* SbBiSe₂Te, two-dimensional crystal: HSE06 hybrid DFT (remark: doubtful) conduction band minimum below the vacuum level 4.17 eV
* tetragonal Pb₂SnTiO₆ (P4/mmm, no. 123): MACE-MPA-0 (machine-learned potential) average volume per atom 13.2 Å³/atom
* monoclinic C₃Si₅ (Pm, no. 6): LAK (remark: doubtful: it includes the strain energy of another functional's geometry) formation energy per atom 0.21 eV atom⁻¹
* orthorhombic MgGeZn₂O₄ (Ima2, no. 46): MACE-MPA-0 (machine-learned potential) average volume per atom 14.1 Å³/atom
* rhombohedral PbMg₂I₆ (R3m, no. 160): MACE-MPA-0+D3(BJ) (machine-learned potential) formation energy per atom -1.24 eV atom⁻¹
* arsenic tritelluride, two-dimensional crystal: PBE0@PBE theoretical smallest valence-to-conduction band gap at the same k-point 1.750 eV
* monoclinic La₂LuAlO₆ (C2/m, no. 12): PET-OMat-S (machine-learned potential) average volume per atom 12.9 Å³/atom
* monoclinic ordered Ga₀.₅Al₀.₅P (Cm, no. 8), under biaxial strain of +1.6% in the (001) plane, other dimensions fixed: GGA-PBEsol softest optical mode frequency at q = 0 (negative if unstable) 85.93 cm⁻¹, one-third of the trace of the high-frequency dielectric tensor 9.585, n_avg (long-wavelength limit, mean over directions) 3.096
* tetragonal barium peroxide (I4/mmm, no. 139), (110) plane strained biaxially by +2%: GGA-PBE relative change in the (110) interplanar spacing -1.203 %
* hexagonal caesium sulfide (P6₃/mmc, no. 194): MACE-MPA-0 (machine-learned potential) average volume per atom 39.6 Å³/atom; vs measured: Cs2S (Pnma): volume = 39.93 Å³/atom (diffraction)
* orthorhombic ZrGe₃O₈ (C222, no. 21), (001) plane strained biaxially by +1%: PET-OMat-S (machine-learned potential) total energy per atom referenced to zero strain 1.570 meV/atom, avg. in-plane stress (+ = tension) 2.134 GPa
* monoclinic PdNi₃GeSi₃ (Pm, no. 6): r2SCAN meta-GGA DOS within ~0.2 eV of EF 0.287 states/eV per atom
* Ag5Pb2O6 (P-31m), -1.2% uniaxial strain along [0001]: vdW-DF-C09 average volume per atom 15.2 Å³/atom; vs measured: unstrained Ag5Pb2O6 (P-31m): volume = 15.03 Å³/atom (diffraction)
* rhombohedral sodium tetrafluoroantimonate (R-3m, no. 166): GGA-PBE (remark: doubtful) effective mass of electrons 1.39 m₀
* monoclinic ordered Zr₀.₅Ti₀.₅V₂Si₆ (P2, no. 3): LAK (remark: doubtful: it includes the strain energy of another functional's geometry) formation energy per atom -0.35 eV atom⁻¹
* trigonal zirconium ditelluride (P-3m1, no. 164), under biaxial strain of +1% in the (0001) plane, other dimensions fixed: PBE+D3(BJ) DOS within ~0.2 eV of EF 0.323 states/eV per atom, avg. Fermi velocity vF 5.141 10⁵ m/s, total energy per atom referenced to zero strain 1.306 meV/atom, avg. in-plane stress (+ = tension) 0.909 GPa